Crystal	Symmetry	Case	measured	Method	Remark	Result
ordered Zr0.25Ti0.75S2	R-3m	-	-	CAM-B3LYP	doubtful: it includes the strain energy of another functional's geometry	energy of mixing from TiS2 and ZrS2 in the Fd-3m structure 10.80 meV/atom
CsKHgF6	P3m1	-	-	LDA	doubtful: the average over energy may be far from the value at the Fermi level itself, and can even change the other way	density of states within about 0.2 eV of the Fermi level 0.996 states/eV per atom
Pb3Sn3SeS5	Cm	-	-	r2SCAN+rVV10	-	energy of formation -0.6 eV/atom
LaCu2GeSi	I4mm	-	-	vdW-DF3-opt2	-	density of states within about 0.2 eV of the Fermi level 0.283 states/eV per atom
MgRuPd2	P4/mmm	-	-	rVV10	-	computed band gap 0.0 eV
Sn2GeSe6	R-3	-	-	rVV10	-	volume 26 Å³/atom
anatase TiO2	I41/amd	+1.5% uniaxial strain along [100], other dimensions held	-	PET-MAD-S 1.6+D3(BJ) (machine-learned potential)	-	energy relative to the unstrained cell 2.527 meV/atom; uniaxial stress, positive in tension 4.741 GPa
Ir	-	ε_biax = -1.6% in the (111) plane	Ir (Fm-3m): product of resistivity and mean free path 3.8 10⁻¹⁶ Ω m² (film, 295 K, by Fuchs' model, Fuchs-Sondheimer fit of resistivity against thickness)	r²SCAN	-	density of states within about 0.2 eV of the Fermi level 0.856 states/eV per atom; mean Fermi velocity 8.279 10⁵ m/s; Drude plasma energy (mean over directions) 11.05 eV; Drude plasma energy (in the basal plane) 11.04 eV; Drude plasma energy (along c) 11.08 eV; resistivity times mean free path, ρλ (mean over directions) 3.667 10⁻¹⁶ Ω m²
Sc4Ga5Si3	Cm	-	-	PET-OMAD-S (machine-learned potential)	-	bulk modulus 81 GPa
Cu3AgCl4	I-42m	-	-	LDA	-	lowest optical phonon at the zone centre (negative if imaginary) 15.71 cm⁻¹
RbAlPH	P6_3mc	ε_biax = +1.5% in the (0001) plane	-	B3LYP+SOC	-	lowest optical phonon at the zone centre (negative if imaginary) 57.37 cm⁻¹
MgCu2SiS4	I-42m	ε_biax = +1.5% in the (001) plane	-	PBEsol	-	energy relative to the unstrained cell 2.409 meV/atom; mean in-plane stress, positive in tension 1.400 GPa
LiPd2Cu9	P-3m1	-	-	HSE06	-	volume 13 Å³/atom
TbRu2B2	I4/mmm	uniaxially strained by -1.5% along [110]	-	PBEsol	-	net moment 1.2 μB/atom
Ag4Zn2InGa	Cmmm	+1.5% uniaxial strain along [001]	-	PBEsol+D3(BJ)	-	volume 16 Å³/atom
PdAuIn2	P-3m1	-	-	PBEsol	-	lowest optical phonon at the zone centre (negative if imaginary) 93.86 cm⁻¹; resistivity from phonons at 300 K (in the basal plane) 6.528 μΩ cm; resistivity from phonons at 300 K (along c) 15.46 μΩ cm; electron-phonon coupling constant λ 0.471; electrons' mean free path at 300 K 13.21 nm
Sr3Ag2Cd2P4	P-3m1	-	-	r²SCAN	-	energy of formation -0.8 eV/atom
GdCuO2	P6_3/mmc	ε_biax = -3% in the (0001) plane	-	PBEsol	without LO-TO splitting	top optical phonon 725 cm-1
TaPd2Al	P4/mmm	ε_biax = +1% in the (001) plane	-	r²SCAN	-	volume 15 Å³/atom
CO2	C2	ε_biax = -1% in the (001) plane	CO2 (alpha-CO2 (cubic), Pa-3): highest zone-centre phonon 2344 cm⁻¹ (film, 65 K, infrared transmission spectroscopy)	r²SCAN	without LO-TO splitting	top optical phonon 1330 cm-1
Hf3Mn2Pd	P4/mmm	-	-	BLYP	-	computed band gap 0.0 eV
LaY2InN	P4/mmm	-	-	PBEsol	doubtful: the cell and its end members may not have kept one structure	energy of mixing from La3InN and Y3InN in the Pm-3m structure 41.95 meV/atom
cubic MnZrF6	-	-	a = 8.177 Å (300 K, powder X-ray diffraction), density 3.177 g/cm³ (cubic, ordered ReO3 type, X-ray density)	HSE06	-	lattice constant a 8.254 Å; density 3.073 g/cm³; mean distance to the nearest neighbour 2.022 Å; shortest distance from F to its first shell of neighbours 2.009 Å; longest distance from F to its first shell of neighbours 2.118 Å
CaMgPH	R-3m	-	-	SevenNet-l3i5 (machine-learned potential)	-	lowest optical phonon at the zone centre (negative if imaginary) 111.4 cm⁻¹